First-principles data

At the DFT (PBE) level, TaW3Si8 [I4/mmm] shows a near-Fermi-level density of states (DOS, window half-width ≈ 0.4 eV) of 0.229 states/eV per atom, a Hill-averaged shear modulus G_H of 163.4 GPa, a Hill Young's modulus E_H of 388.5 GPa, an elastic constant C11 of 448.7 GPa, an elastic constant C12 of 54.05 GPa and an elastic constant C13 of 94.54 GPa.
According to SCAN, Bi2FeAlO6 [R3] has a highest spin magnetic moment among all atomic sites of 4.106 μB.
At the DFT (PBEsol) level, Pb2HfTiO6 [P4/mmm] (at 1.5 GPa) (remark: doubtful) shows an electron effective mass m* of 0.73 m₀.
According to AM05, CrSi2 [Fm-3m] has a total magnetic moment per atom of 0.82 μB per atom.
At the DFT (PBE) level, TlCl [Fm-3m] (+0.75% shear strain between [110] and [001]) shows a calculated minimum direct energy gap of 2.546 eV. As measured, unstrained TlCl (CsCl structure, Pm-3m) has a smallest direct gap of 3.41 eV (4.2 K, X6+ to X6-).
At the PBE+D3(BJ) level, TiF2Br2 [Cmmm] ((010)-plane biaxial strain: -1%) shows a lattice constant a of 3.871 angstrom, a b-axis length of 16.05 angstrom, a c of 3.866 angstrom, a theoretical density of 3.396 g cm⁻³, an average nearest-neighbor distance of 2.124 angstrom and a shortest Br–neighbor distance in the first coordination shell of 2.409 angstrom.
At the SevenNet-0 (machine-learned potential) level, RuCoSi4 [P4/mmm] shows a minimum optical phonon frequency ω_min at the Γ point (imaginary modes negative) of 98.80 1/cm.
At the GFN1-xTB (tight binding) level, Ti2CN [P4/mmm] (+1% biaxial strain in the (100) plane) shows an E_strained − E_unstrained of 3.003 meV per atom and an average in-plane stress (σ_xx + σ_yy)/2 (tensile > 0) of 4.365 GPa.
According to GW (G0W0@PBE), YTaO4 [Cmmm] (at a pressure of 7.5 GPa) has a calculated E_g of 4.29 eV. In experiments on YTaO4 (phase not stated) at ambient pressure, the optical gap is 5.0 eV (luminescence excitation spectrum).
According to WC, Ni2PtPd [C2/m] has a total magnetic moment per atom of 0.51 μB per atom.
At the DFT (r2SCAN) level, IrAgCuIn [Pmmm] ((001)-plane biaxial strain: -1.5%) shows a near-Fermi-level density of states (DOS, window half-width ≈ 0.2 eV) of 0.255 states/eV per atom, a Fermi velocity averaged over the Fermi surface of 7.184 10⁵ m/s, an E_strained − E_unstrained of 6.149 meV per atom and an average in-plane stress (σ_xx + σ_yy)/2 (tensile > 0) of -4.153 GPa.
At the DFT-LDA level, Cd6SSe5 [P3m1] shows a V/N of 26.4 Å3/atom.
According to DFT (PBEsol), ordered Hf0.5Zr0.5Se2 [P21/m] has a V/N of 26.6 Å3/atom.
At the DFT (PBE) level, Cd3In2GeO8 [Cm] (uniaxial strain ∥ [100]: -3%, transverse dimensions constant) shows a hole effective mass m_h* harmonically averaged over directions of 3.569 m₀.
At the DFT (PBE) level, Pb4Nb2O9 [P-3m1] shows a hole effective mass m_h* harmonically averaged over directions of 1.530 m₀.
At the PET-OMat-S (machine-learned potential) level, Al3InN4 [Cm] (-0.75% uniaxial strain along [010]) shows an E_strained − E_unstrained of 0.552 meV per atom and a uniaxial stress (tension positive) of -2.014 GPa.
According to PET-OMat-S (machine-learned potential), tausonite (SrTiO3) has a V/N of 12.3 Å3/atom. Measurements on SrTiO3 (Pm-3m) find a volume of 11.91 Å³/atom (diffraction).
According to DFT-LDA, Pb2CdI6 [P3m1] has a bulk modulus of 18 GPa.
According to PBE+D3, SrBiSbO6 [P312] (at a pressure of 20 GPa) has an electron effective mass m* of 0.39 m₀.
According to DFT-LDA, PtRhAl4 [P4/mmm] (+4.5% [100] uniaxial strain) has a near-Fermi-level density of states (DOS, window half-width ≈ 0.2 eV) of 0.420 states/eV per atom.
According to DFT (PBEsol), an isolated sheet of CdI2 (-0.8% in-plane biaxial strain) has a calculated E_g of 2.39 eV.
According to DFT (r2SCAN), ordered W0.5Mo0.5SSe [P-6m2] ((0001)-plane biaxial strain: -3%) has a calculated minimum direct energy gap of 1.181 eV. Measurements on W0.5Mo0.5SSe (alloy, P63/mmc) find an optical gap of 1.74 eV (nanostructure, UV-Vis absorbance).
According to DFT (PBEsol), ferroelectric LiNbO3 [R3c] ((0001)-plane biaxial strain: -3%) has a calculated E_g of 3.25 eV. As measured, unstrained LiNbO3 (R3c) has a band gap of 4.0 eV (approximate).
According to DFT (PBE), a sheet of GeSb2Te4 (+0.75% biaxial strain in its plane) (remark: doubtful) has a valence band maximum below the vacuum level of 4.62 eV.